{"compound": "tetragonal ordered Sn₀.₅Si₀.₅InO₃", "space_group": "I4/m, No. 87", "method": "DFT-PBEsol", "electronic DOS in a window of about ±0.2 eV centered on the Fermi energy [states/eV per atom]": 0.280}
{"compound": "S1 Se1 W1", "system": "isolated sheet, -1% biaxial strain in its plane", "method": "DFT-PBEsol", "frequency of the lowest Γ-point optical mode (negative values denote imaginary frequencies) [cm⁻¹]": 203.3}
{"compound": "tetragonal ordered Ba₀.₅Ca₀.₅ZrO₃", "space_group": "P4/mmm, No. 123", "method": "rigid-ion Morse (force field)", "bulk elastic modulus [GPa]": 182}
{"compound": "GaAlAsSb", "space_group": "P3m1", "method": "DFT-PBE", "mass density [g/cm3]": 4.563, "nearest-neighbor distance averaged over all atoms [Å]": 2.545, "cell length a [Å]": 4.211, "c [Å]": 6.952, "As-site bond length averaged over the 4 nearest neighbours [Å]": 2.534}
{"compound": "hexagonal As1 B6 N5", "space_group": "P6̄2m, No. 189", "method": "DFT (LDA)", "calculated band gap Eg [eV]": 0.60}
{"compound": "tetragonal Be1 O2 Zn1", "space_group": "I4̄2d, No. 122", "method": "DFT-PBE", "calculated band gap Eg [eV]": 2.65}
{"compound": "CuBr2", "space_group": "P4/mmm", "method": "DFT (LDA)", "average Fermi velocity [10⁵ m/s]": 4.628}
{"compound": "orthorhombic As1 B1 In1 P1", "space_group": "Pmn2₁, No. 31", "system": "-0.8% biaxial strain in the (001) plane", "method": "DFT-PBEsol", "cell length a [Å]": 3.661, "lattice constant b [Å]": 7.537, "c [Å]": 5.360, "mass density [g/cm3]": 5.198, "nearest-neighbor distance averaged over all atoms [Å]": 2.121, "shortest In–neighbor distance in the first coordination shell [Å]": 2.483}
{"compound": "trigonal ordered Si₀.₅Ge₀.₅", "space_group": "P3m1, No. 156", "system": "+2% biaxial strain in the (10-10) plane", "method": "Tersoff (force field)", "remark": "without LO-TO splitting", "ω_max(Γ) [cm⁻¹]": 491, "experiment": "Si0.5Ge0.5 (diamond-type random alloy, Fd-3m): highest zone-centre phonon = 490 cm⁻¹ (film, 300 K, Raman scattering)"}
{"compound": "δ′-NbN", "method": "optB88-vdW", "mean atomic volume [Å^3/atom]": 11.0, "experiment": "volume = 10.55 Å³/atom (diffraction)"}
{"compound": "CaTaNb2O6", "space_group": "Amm2", "method": "DFT-r2SCAN", "remark": "doubtful: it includes the strain energy of another functional's geometry", "ΔHf [eV atom⁻¹]": -2.50}
{"compound": "orthorhombic O6 Pb1 Sn2 Sr1", "space_group": "Pmm2, No. 25", "method": "MACE-MPA-0+D3(BJ) (machine-learned potential)", "remark": "without LO-TO splitting", "ω_max(Γ) [cm⁻¹]": 725}
{"compound": "HfTaC2", "space_group": "Pm", "method": "PET-MAD-S 1.6 (machine-learned potential)", "mean atomic volume [Å^3/atom]": 11.7}
{"compound": "orthorhombic O4 Ti1 W1", "space_group": "Cmmm, No. 65", "system": "-1.5% biaxial strain in the (100) plane", "method": "TPSS", "electronic DOS in a window of about ±0.2 eV centered on the Fermi energy [states/eV per atom]": 0.573}
{"compound": "orthorhombic Si4 V1 W1", "space_group": "Cmmm, No. 65", "method": "DFT-PBE", "electronic DOS in a window of about ±0.2 eV centered on the Fermi energy [states/eV per atom]": 0.331}
{"compound": "tetragonal C1 Si3", "space_group": "P4̄m2, No. 115", "system": "+3.6% biaxial strain in the (001) plane", "method": "r2SCAN+D3(BJ)", "calculated band gap Eg [eV]": 0.00}
{"compound": "rhombohedral ordered Sc₀.₅Ga₀.₅N", "space_group": "R3̄m, No. 166", "method": "vdW-DF-cx", "remark": "doubtful: it includes the strain energy of another functional's geometry", "total energy with respect to the P4/mmm-ordered phase [meV per atom]": -53.28}
{"compound": "Zn2SeTe", "space_group": "P3m1", "system": "+3% biaxial strain in the (0001) plane", "method": "Stillinger-Weber (force field)", "frequency of the lowest Γ-point optical mode (negative values denote imaginary frequencies) [cm⁻¹]": 75.46}
{"compound": "rhombohedral KNbO₃", "space_group": "R3m, No. 160", "system": "+1.6% biaxial strain in the (0001) plane", "method": "DFT-PBE", "calculated band gap Eg [eV]": 2.58}
{"compound": "NiAs-type CrTe", "system": "-2.4% biaxial strain in the (11-20) plane", "method": "DFT-PBEsol", "magnetic moment [μ_B/atom]": 1.61, "experiment": "unstrained CrTe (P63/mmc): saturation moment per atom = 1.065 μB (10 K, magnetisation against field)"}
{"compound": "hexagonal P1 W1", "space_group": "P6̄m2, No. 187", "method": "DFT-PBEsol", "ρλ perpendicular to the c-axis [10⁻¹⁶ Ω m²]": 11.88, "out-of-plane (c-axis) ρλ product [10⁻¹⁶ Ω m²]": 8.145}
{"compound": "B3SbN2As2", "space_group": "P3m1", "method": "PET-OMAD-S (machine-learned potential)", "ΔHf [eV atom⁻¹]": 0.21}
{"compound": "tetragonal ordered Ba₀.₅Sr₀.₅O₁₀", "space_group": "P422, No. 89", "system": "-2% uniaxial strain along [110]", "method": "PBE+D3(BJ)", "electronic DOS in a window of about ±0.4 eV centered on the Fermi energy [states/eV per atom]": 0.583, "total energy per atom referenced to zero strain [meV per atom]": 0.750, "σ (uniaxial, tension positive) [GPa]": -0.714}
{"compound": "NiAs-type CrSb", "space_group": "P63/mmc", "system": "no spin", "method": "DFT-PBE", "mean atomic volume [Å^3/atom]": 18.6, "experiment": "CrSb (P63/mmc): volume = 19.88 Å³/atom (diffraction)"}